DFT results

We ran PET-OMat-S (machine-learned potential) on Ba2FeMoSe6 (I4/m) (remark: without LO-TO splitting) and found that its highest-frequency Γ mode without LO–TO splitting is 215 1/cm. When YAlO3 (Pnma) is calculated with PW91, the theoretical minimum direct band gap is 5.765 eV. We ran PBEsol on spinel CdGa2O4 (+1% (001) biaxial strain, out-of-plane dimension fixed) and found that its static dielectric constant κ is 12.2. When ZnSe is calculated with RPBE+D4+SOC, the volume is 22.5 Å³ per atom. In experiments on it, the volume is 22.76 Å³/atom (diffraction).